Computed values

With DD-RSH-CAM, we obtain for SrY2O4 (space group Fd-3m) a calculated band gap of 6.9 eV. Measurements on SrY2O4 (Pnma) find a band gap of 6.1 eV (vacuum-ultraviolet reflectance).
With HSE06+D3(BJ), we obtain for Bi2Sb2S2TeSe3 (space group Cm, monoclinic) a calculated band gap of 0.8 eV.
With r2SCAN+rVV10, we obtain for ordered AlAs0.5Sb0.5 (space group P3m1, trigonal) (+1% biaxial strain in the (0001) plane, other dimensions held) a calculated band gap of 0.7 eV.
With DFT-HSE06, we obtain for Ag3Cs3P2 (space group R-3m, rhombohedral) a calculated band gap of 2.1 eV.
Calculations on PbSi3Ge4 (space group P3m1, trigonal) with DFT-PBEsol yield a calculated band gap of 0.0 eV.
Calculations on Zr2CaBaO6 (space group Imm2, orthorhombic) with HLE16 yield a calculated band gap of 3.9 eV.
With HSE06+D3(BJ), we obtain for Sn2TiS3Se3 (space group P3m1, trigonal) a calculated band gap of 0.9 eV.
Calculations on Zr2Cu4Se3S3 (space group Cm, monoclinic) (-4.5% biaxial strain in the (001) plane) with rev-vdW-DF2 yield a calculated band gap of 0.1 eV.
With DFT-HSE06, we obtain for MoCs2O2S2 (space group C2/c, monoclinic) (-1.2% biaxial strain in the (001) plane) a calculated band gap of 3.2 eV.
With DFT (LDA), we obtain for RhCo4 (space group R-3m) a calculated band gap of 0.0 eV.
Calculations on V2C (space group P-31m) with DFT-HSE06 yield a calculated band gap of 0.0 eV. Measurements on VC0.5 (alloy, orthorhombic, Pbcn) find a band gap of 0 eV (a metal, no gap).
Calculations on GaScMgO4 (space group Imma, orthorhombic) with DFT-HSE06 yield a calculated band gap of 4.8 eV.
Calculations on ordered SnSe0.5Te0.5 (space group Pmm2, orthorhombic) with DFT-HSE06 yield a calculated band gap of 0.0 eV.
Calculations on SnCd3S4 (space group I-42m, tetragonal) (on the lattice of Cd3SnSe4) with DFT-HSE06 yield a calculated band gap of 1.9 eV.
Calculations on MoHfN (space group P4/nmm, tetragonal) with DFT-r2SCAN yield a calculated band gap of 0.0 eV.
Calculations on ZrSSe (space group P21/m, monoclinic) (-1.5% biaxial strain in the (100) plane) with HSE06+D3 yield a calculated band gap of 1.1 eV. In experiments on unstrained ZrSSe (alloy, P-3m1), the band gap is 1.32 eV (optical absorption).
Calculations on BaLiAs (space group P-6m2, hexagonal) with DFT-HSE06 yield a calculated band gap of 1.3 eV.
Calculations on Ni2AuPtSi2 (space group P3m1, trigonal) with HSEsol yield a calculated band gap of 0.0 eV.
With DFT-HSE06, we obtain for Sr2LiNS (space group P4/mmm, tetragonal) (on the lattice of LiCa2NS) (remark: doubtful) a calculated band gap of 0.6 eV.
Calculations on ordered Ta0.5Nb0.5N (space group Pmc21, orthorhombic) with DFT-r2SCAN yield a calculated band gap of 0.0 eV.
Calculations on InNi5 (space group C2/m, monoclinic) with DFT-HSE06 (remark: doubtful: the cell isn't fully relaxed) yield a calculated band gap of 0.0 eV.
With DFT (LDA), we obtain for Zn2MgSrGe2 (space group P-3m1, trigonal) (-2.4% biaxial strain in the (0001) plane, other dimensions held) a calculated band gap of 0.0 eV.
With DFT-HSE06, we obtain for w-BN (space group P63mc) (-2.4% uniaxial strain along [1-100]) a calculated band gap of 6.5 eV. In the lab, unstrained BN (phase not stated) shows a band gap of 6.4 eV (300 K, indirect).
With DFT-PBEsol, we obtain for D022 vanadium trialuminide (space group I4/mmm, tetragonal) (+0.8% uniaxial strain along [100]) a calculated band gap of 0.0 eV.